DFT results

| Crystal | Symmetry | Case | Method | Remark | Result | experiment |
|---|---|---|---|---|---|---|
| Co₂NiCu | P2₁/m, No. 11 | +3% uniaxial strain along [100], other dimensions held | r2SCAN | - | density of states within about 0.2 eV of the Fermi level 0.910 states/eV per atom; spin polarisation near the Fermi level -67.09 %; largest spin moment on one atom 2.006 μB; energy relative to the unstrained cell 9.453 meV/atom; uniaxial stress, positive in tension 8.633 GPa | - |
| antimony arsenide | Imm2, No. 44 | - | PBEsol+D3(BJ) | doubtful | density of states within about 0.4 eV of the Fermi level 0.151 states/eV per atom | - |
| MgHF | I4₁md, No. 109 | - | RPA@r2SCAN | - | formation energy -2.04 eV per atom | - |
| Lu₂C | P3̄m1, No. 164 | - | LDA | - | density of states within about 0.2 eV of the Fermi level 0.793 states/eV per atom; mean Fermi velocity 2.361 10⁵ m/s | - |
| Ca₄ZnCu₅Ga₂ | Amm2, No. 38 | - | r2SCAN | - | density 5.268 g/cm³; mean distance to the nearest neighbour 2.773 Å; lattice constant a 8.546 Å; lattice constant b 5.414 Å; lattice constant c 9.305 Å; mean distance from the Ga site to its 6 nearest neighbours 2.641 Å | - |
| Ge₇SiC₄ | P3m1, No. 156 | - | PET-MAD-S 1.6 (machine-learned potential) | - | elastic constant C44 55.13 GPa; Poisson's ratio (Hill average) 0.245; Vickers hardness (empirical estimate) 10.06 GPa; longitudinal speed of sound in a polycrystal 6.062 km/s; transverse speed of sound in a polycrystal 3.521 km/s; elastic Debye temperature 471.1 K | - |
| MgIn₂Se₂Te₂ | C2, No. 5 | - | PET-MAD-S 1.6 (machine-learned potential) | without LO-TO splitting | highest zone-center phonon frequency 269 cm⁻¹ | - |
| SrCa3Ag4 | P3m1 | - | PET-OMat-S (machine-learned potential) | - | shear modulus (Hill average) 9.29 GPa; Young's modulus (Hill average) 24.45 GPa; elastic constant C11 52.84 GPa; elastic constant C12 33.64 GPa; elastic constant C13 15.16 GPa; elastic constant C33 16.54 GPa | - |
| covellite CuS | P63/mmc | - | r2SCAN | - | volume 16.8 Å³ per atom | volume = 17.04 Å³/atom (diffraction) |
| Ti3Co5Al2 | P4/mmm | -1.2% biaxial strain in the (001) plane | WC | - | density of states within about 0.2 eV of the Fermi level 0.791 states/eV per atom; spin polarisation near the Fermi level -0.53 %; largest spin moment on one atom 0.807 μB | - |
| CuAlSTe | C2, No. 5 | - | PBEsol | doubtful: it relaxed to a cell whose proportions differ from the given one's by over 8% | volume 22.2 Å³ per atom | - |
| IrCo5Al6 | Cmmm | - | PBEsol | - | density of states within about 0.4 eV of the Fermi level 0.449 states/eV per atom; shear modulus (Hill average) 118.8 GPa; Young's modulus (Hill average) 298.0 GPa; Poisson's ratio (Hill average) 0.254; longitudinal speed of sound in a polycrystal 6.839 km/s; transverse speed of sound in a polycrystal 3.929 km/s | - |
| C₇H₈O₂Te | P1̄, No. 2 | -1.5% uniaxial strain along [010] | r2SCAN+D3(BJ) | - | theoretical band gap 2.17 eV | - |
| Nb2RuCo3Si4 | P-4m2 | at 15 GPa | r2SCAN | - | theoretical band gap 0.00 eV | - |
| MoCr₄Zn | F4̄3m, No. 216 | - | HSE06 | - | Poisson's ratio (Hill average) 0.304; longitudinal speed of sound in a polycrystal 6.935 km/s; transverse speed of sound in a polycrystal 3.680 km/s; elastic Debye temperature 529.3 K | - |
| Ba₂BiPbS₆ | P4/mmm, No. 123 | - | SCAN | - | density of states within about 0.2 eV of the Fermi level 0.467 states/eV per atom | - |